DFT results

We ran hybrid DFT (HSE06) on a sheet of Mn2AsPS6 (remark: doubtful) and found that its electron affinity is 4.37 eV. We ran DFT (PBEsol) on the Br<sub>S</sub> defect in a sheet of hafnium disulfide (sublattice concentration 1/24) and found that its lattice constant a is 3.585 Å, its height between the outermost atoms is 3.144 Å, its mean distance from the doped site to its 3 nearest neighbours is 2.800 Å and its change in area per atom is -0.253 %. Experiment gives undoped Al4C3 (R-3m) a band gap of 3.0 eV (approximate value). We ran DFT (r2SCAN) on the Cd<sub>Al</sub> defect (site 2 of 2) in rhombohedral aluminum carbide (sublattice concentration 1/16) and found that its theoretical widest gap near the Fermi level is 2.289 eV and its theoretical gap between filled and empty levels is 0.000 eV. When the (100) surface of MoCoNiCu (I-4m2) (5.4 Å film) is calculated with AM05 (remark: doubtful: it includes the strain energy of another functional's geometry), the surface energy is 3.11 J/m². We ran DFT-LDA on Nb3VC2N2 (P-6m2) and found that its density of states within about 0.4 eV of the Fermi level is 0.470 states/eV per atom. We ran DFT-LDA on BiNbTe4 (Pmn2_1, no. 31) (remark: doubtful: it includes the strain energy of another functional's geometry) and found that its formation energy is -0.19 eV per atom. We ran HSE03 on the (110) surface of titanium disulfide (I-42d, No. 122) (7.6-Å-thick slab) and found that its theoretical smallest direct gap is 1.738 eV. When a two-dimensional structure of SnPb<sub>3</sub>O<sub>4</sub> (I4mm, No. 107) (number of layers: 2) is calculated with r2SCAN+rVV10 (remark: doubtful), the electron affinity is 1.85 eV. We ran PBE+D3(BJ) on W<sub>3</sub>MoSe<sub>4</sub>Te<sub>4</sub> (Pm, No. 6) and found that its lattice constant a is 5.840 Å, its lattice constant b is 3.387 Å, its lattice constant c is 13.40 Å, its density is 9.239 g/cm³, its mean distance to the nearest neighbour is 2.592 Å and its β of the conventional cell is 91.63 °. When MnCoPdNi<sub>5</sub> (P4/mmm, No. 123) is calculated with DFT (PBE), the density of states within about 0.4 eV of the Fermi level is 1.097 states/eV per atom, the spin polarisation near the Fermi level is -52.81 % and the largest spin moment on one atom is 3.450 μB. We ran DFT (PBEsol) on the Zn<sub>Ga</sub> defect in Sc<sub>2</sub>InGaO<sub>6</sub> (R3, No. 146) (sublattice concentration 1/4) and found that its net spin moment of the cell is 1 μB and its largest spin moment on one atom is 0.109 μB. We ran DFT (PBE) on CdZrSb2 (P3m1, no. 156) and found that its bulk modulus is 38 GPa. When the Al<sub>Ge</sub> defect (site 1 of 5) in Si<sub>7</sub>Ge<sub>5</sub>N<sub>16</sub> (P1, No. 1) (sublattice concentration 1/5) is calculated with DFT (PBEsol), the substitution energy is -0.77 eV. When the neutral Al<sub>Ta</sub> defect in TiTaAl<sub>6</sub> (P4/mmm, No. 123) (vs. pure elements, 32 atoms/cell) is calculated with PET-OMat-S (machine-learned potential), the formation energy is 1.81 eV. We ran DFT (PBEsol) on a neutral Li-on-Si antisite in LiAlSi (P4/nmm) (24-atom cell, from the pure elements) and found that its formation energy is 0.71 eV. We ran PBE+D3 on a two-dimensional structure of indium monosulfide (P6<sub>3</sub>/mmc, No. 194) (1 monolayer) and found that its electron affinity is 4.28 eV. When Hg substituting for Ga in Ga2AlAs3 (Imm2) (1 in 10) is calculated with DFT-LDA (remark: doubtful: it includes the strain energy of another functional's geometry), the substitution energy is 1.46 eV. We ran DFT (r2SCAN) on the (010) surface of CrNb2CN2 (Imm2) (8.6 Å film) and found that its mean distance to the nearest neighbour is 2.079 Å, its distance between the film's outermost nuclei is 6.851 Å and its shortest distance between two atoms is 1.968 Å. As measured, TiGe2 (Fddd) has a = 8.611, b = 5.031, c = 8.789 Å (powder XRD, on the paper's own axes) and a density of 6.69 g/cm³ (TiSi2 type, X-ray). We ran DFT (PBEsol) on C54 titanium digermanide (Fddd, No. 70) and found that its lattice constant a is 5.001 Å, its lattice constant b is 8.525 Å, its lattice constant c is 8.719 Å, its density is 6.902 g/cm³, its mean distance to the nearest neighbour is 2.606 Å and its shortest distance between two atoms is 2.606 Å. When IrCu (R-3m, No. 166) is calculated with vdW-DF-cx, the formation energy is 0.12 eV per atom. We ran optB86b-vdW on the Ti<sub>Zr</sub> defect in ZrTa<sub>2</sub>C<sub>3</sub> (P-3m1, No. 164) (sublattice concentration 1/4) (remark: doubtful: it includes the strain energy of another functional's geometry) and found that its substitution energy is 0.25 eV. We ran DFT (PBE) on In<sub>3</sub>SbP<sub>2</sub> (I-4m2, No. 119) and found that its highest zone-centre vibration of the computed cell is 286.0 cm⁻¹. We ran rev-vdW-DF2 on a two-dimensional structure of antimony trisulfide (P-3m1, No. 164) (1 monolayer) and found that its ionization energy is 6.02 eV. When the (100) surface of LiMnAs (P4/nmm) (9.6 Å film) is calculated with DFT (PBEsol) (remark: not the ground state), the mean distance to the nearest neighbour is 2.395 Å, the distance between the film's outermost nuclei is 8.141 Å and the shortest distance between two atoms is 2.299 Å. As measured, AlCu (C2/m) has a volume of 14.03 Å³/atom (diffraction). When AlCu (P4/mmm, No. 123) is calculated with DFT (PBEsol), the volume is 13.1 Å³ per atom. As measured, Cu2ZnSnSe4 (I-4) has a formation enthalpy of -391.91 kJ/mol (298 K, calorimetry from elements). We ran rev-vdW-DF2 on kesterite-type CZTSe and found that its formation energy is -0.35 eV per atom. When the neutral Va<sub>Nb</sub> defect (site 3 of 4) in Ta<sub>3</sub>Nb<sub>4</sub>VN<sub>8</sub> (Cm, No. 8) (32 atoms/cell) is calculated with DFT (r2SCAN), the mean outward shift of the defect site's first shell of neighbours is 0.098 Å and the largest shift of a host atom is 0.148 Å. When a (10-10)-oriented film of indium arsenide (approximately 8 Å thick, with Sb on the outermost As sites) is calculated with DFT (PBE), the theoretical band gap is 0.28 eV. We ran DFT (PBE) on Ca<sub>2</sub>ZnSn (Amm2, No. 38) and found that its lattice constant a is 4.564 Å, its lattice constant b is 4.331 Å, its lattice constant c is 11.61 Å, its density is 3.825 g/cm³, its mean distance to the nearest neighbour is 3.042 Å and its shortest distance between two atoms is 2.828 Å. When the (100) surface of MgPb (Pmma, No. 51) (13.3-Å-thick slab) is calculated with r2SCAN+rVV10 (remark: doubtful: the k-mesh, or the interpolation on it, may be too coarse), the density of states within about 0.2 eV of the Fermi level is 0.376 states/eV per atom. When SnSi<sub>6</sub>C<sub>7</sub> (R3m, No. 160) is calculated with mBJ, the theoretical widest gap near the Fermi level is 1.422 eV and the theoretical gap between filled and empty levels is 1.422 eV. We ran DFT (PBE) on the (11-20) surface of TaWN<sub>2</sub> (P-6m2, No. 187) (7.3-Å-thick slab) and found that its surface energy is 2.12 J/m².